{"compound": "Cs2NaBiCl6", "space_group": "Fm-3m", "system": "Br substituting for Cl, 1 in 18", "method": "DFT (r2SCAN)", "cell length a [Å]": 10.91, "average bond length at the dopant site (2 nearest neighbors) [Å]": 2.851, "atomic volume change ΔΩ/Ω0 [%]": 0.975}
{"compound": "trigonal La2BaSe3(10-10)", "space_group": "P-3m1, trigonal", "system": "15.0 Å film", "method": "PET-MAD-S 1.6 (machine-learned potential)", "surface energy [J/m²]": 1.13}
{"compound": "tetragonal MgC2(110)", "space_group": "P4_2/mnm, tetragonal", "system": "13.9 Å film", "method": "MGGAC", "electron affinity [eV]": 3.84}
{"compound": "cubic IrBa2O6", "space_group": "Fm-3m, cubic", "method": "DFT-PBEsol", "compression modulus [GPa]": 65}
{"compound": "tetragonal CuPd2Zr(100)", "space_group": "I4/mmm, tetragonal", "system": "7.9 Å film", "method": "DFT (LDA)", "remark": "doubtful: it includes the strain energy of another functional's geometry", "surface energy [J/m²]": 2.32}
{"compound": "monoclinic SnCaO3", "space_group": "P2_1/c, monoclinic", "system": "neutral Sn_i center, 40-atom cell", "experiment": "undoped SnCaO3 (Pnma): band gap 4.6 eV (powder, diffuse reflectance)", "method": "DFT (LDA)", "calculated largest energy gap near the Fermi level [eV]": 0.928, "calculated E_LUMO − E_HOMO [eV]": 0.666}
{"compound": "orthorhombic RhAs(100)", "space_group": "Pnma, orthorhombic", "system": "14.1 Å film", "method": "r2SCAN+rVV10", "WF [eV]": 5.08}
{"compound": "In5Al3As4Sb4", "space_group": "R3m", "system": "Se substituting for Sb (site 4 of 4), 1 in 12", "method": "DFT (r2SCAN)", "cell length a [Å]": 4.371, "lattice parameter c [Å]": 85.72, "average bond length at the dopant site (4 nearest neighbors) [Å]": 2.675, "atomic volume change ΔΩ/Ω0 [%]": -0.148}
{"compound": "cubic HgEu(110)", "space_group": "Pm-3m, cubic", "system": "5.4 Å film", "method": "hybrid DFT (HSE06)", "calculated bandgap [eV]": 0.00}
{"compound": "orthorhombic IrCr", "space_group": "Cmmm, orthorhombic", "method": "SevenNet-l3i5 (machine-learned potential)", "average volume per atom [A^3/atom]": 13.3}
{"compound": "triclinic V4Ag2O11", "space_group": "P-1, triclinic", "experiment": "V4Ag2O11 (C2/m): band gap 2.0 eV (nanostructure, diffuse reflectance)", "method": "DFT (r2SCAN)", "calculated largest energy gap near the Fermi level [eV]": 0.820, "calculated E_LUMO − E_HOMO [eV]": 0.820}
{"compound": "La5Ag4", "space_group": "C2/m", "system": "(010) surface, 4.0 Å film", "method": "DFT (r2SCAN)", "surface energy [J/m²]": 0.87}
{"compound": "ZrSe2", "space_group": "C2/m", "method": "DFT (r2SCAN)", "average volume per atom [A^3/atom]": 21.9}
{"compound": "Sn3Cu2", "system": "slab model of the (0001) surface, about 13 Å thick, with Al for the outermost Sn", "method": "DFT (LDA)", "WF [eV]": 4.32}
{"compound": "orthorhombic MgLi2I4", "space_group": "Cmmm, orthorhombic", "system": "neutral Vac_Li center, 42-atom cell, from the pure elements", "method": "PET-OMat-S (machine-learned potential)", "E_form [eV]": 1.87}
{"compound": "CrVO4-type PVO4", "experiment": "ordered moment 0.8 μB (for V, at 2 K, by neutron diffraction, on a powder)", "method": "DFT-PBEsol", "remark": "not the ground state", "near-Fermi-level density of states (DOS, window half-width ≈ 0.4 eV) [states/eV per atom]": 0.454, "degree of spin polarisation around EF [%]": 99.97, "max. atomic spin moment ms [μB]": 1.603}
{"compound": "rhombohedral TaS2", "space_group": "R-3m, rhombohedral", "system": "Ta-site vanadium, 1 in 8", "method": "rVV10", "remark": "doubtful", "near-Fermi-level density of states (DOS, window half-width ≈ 0.4 eV) [states/eV per atom]": 0.479, "net spin magnetization integrated over the cell [μB]": 2.335, "max. atomic spin moment ms [μB]": 1.582}
{"compound": "HgZn7SeTe7", "space_group": "Pm", "system": "Sb substituting for Te (site 3 of 7), 1 in 14", "method": "hybrid DFT (HSE06)", "calculated largest energy gap near the Fermi level [eV]": 1.101, "calculated E_LUMO − E_HOMO [eV]": 0.000}
{"compound": "tetragonal SnZr2", "space_group": "I4/mcm, tetragonal", "system": "neutral B_i center, 24-atom cell", "method": "DFT (r2SCAN)", "maximum change in position of a host atom [Å]": 0.325}
{"compound": "tetragonal Ga2Y2Mg(100)", "space_group": "P4/mbm, tetragonal", "system": "11.0 Å film", "method": "HISS+SOC", "calculated bandgap [eV]": 0.00}
{"compound": "monoclinic In3Sc6CdMg2", "space_group": "C2/m, monoclinic", "method": "hybrid DFT (HSE06)", "near-Fermi-level density of states (DOS, window half-width ≈ 0.4 eV) [states/eV per atom]": 0.581, "Hill-averaged shear modulus GH [GPa]": 44.65, "Young's modulus (Voigt–Reuss–Hill average) [GPa]": 109.3, "Poisson's ratio (Voigt–Reuss–Hill average)": 0.224, "polycrystalline longitudinal sound velocity [km/s]": 5.120, "transverse acoustic velocity vT in polycrystalline form [km/s]": 3.055}
{"compound": "tetragonal PtFe4(110)", "space_group": "I4/m, tetragonal", "system": "13.8 Å film", "method": "r2SCAN+rVV10", "near-Fermi-level density of states (DOS, window half-width ≈ 0.2 eV) [states/eV per atom]": 0.642, "degree of spin polarisation around EF [%]": -58.26, "max. atomic spin moment ms [μB]": 3.259}
{"compound": "tetragonal V3B2", "space_group": "P4/mbm, tetragonal", "system": "Ir_V center (12-fold site), 1 in 18", "method": "TASK", "near-Fermi-level density of states (DOS, window half-width ≈ 0.4 eV) [states/eV per atom]": 0.385}
{"compound": "hexagonal HgPdLa(10-10)", "space_group": "P-62m, hexagonal", "system": "20.0 Å film", "method": "r2SCAN+D3(BJ)-ATM", "near-Fermi-level density of states (DOS, window half-width ≈ 0.2 eV) [states/eV per atom]": 0.728}
{"compound": "tetragonal PbTe3(100)", "space_group": "P4/nmm, tetragonal", "system": "13.4 Å film", "method": "hybrid DFT (HSE06)", "near-Fermi-level density of states (DOS, window half-width ≈ 0.2 eV) [states/eV per atom]": 0.110}
{"compound": "tetragonal Al2NiTi(110)", "space_group": "P4/mmm, tetragonal", "system": "8.0 Å film", "method": "DFT (LDA)", "WF [eV]": 4.58}
{"compound": "hexagonal GaCuTi4N2", "space_group": "P-6m2, hexagonal", "system": "neutral Ga_N center, 32-atom cell", "method": "rMS-RPBEl", "near-Fermi-level density of states (DOS, window half-width ≈ 0.4 eV) [states/eV per atom]": 0.567}
{"compound": "Ti2Pd2InBi", "space_group": "I-42d", "system": "(110) surface, 6.6 Å film", "method": "MS1", "remark": "doubtful: it includes the strain energy of another functional's geometry", "surface energy [J/m²]": 1.54}
{"compound": "trigonal Sn4AsTe7", "space_group": "P-3m1, trigonal", "system": "S_Te center (site 4 of 4), 1 in 21", "method": "optB88-vdW", "remark": "doubtful: it includes the strain energy of another functional's geometry", "substitutional energy [eV]": -0.10}
{"compound": "TlInZrBr6", "space_group": "R3", "method": "optB88-vdW", "average volume per atom [A^3/atom]": 32.4}
{"compound": "BaRu2O6", "space_group": "Pbam", "system": "(010) surface, 10.1 Å film", "method": "DFT (r2SCAN)", "near-Fermi-level density of states (DOS, window half-width ≈ 0.2 eV) [states/eV per atom]": 0.684}
{"compound": "triclinic Na2SVO4F3", "space_group": "P-1, triclinic", "system": "neutral Va_O center (site 1 of 4), 44-atom cell", "method": "DFT (r2SCAN)", "mean outward relaxation of the nearest neighbours around the defect [Å]": -0.395, "maximum change in position of a host atom [Å]": 0.695}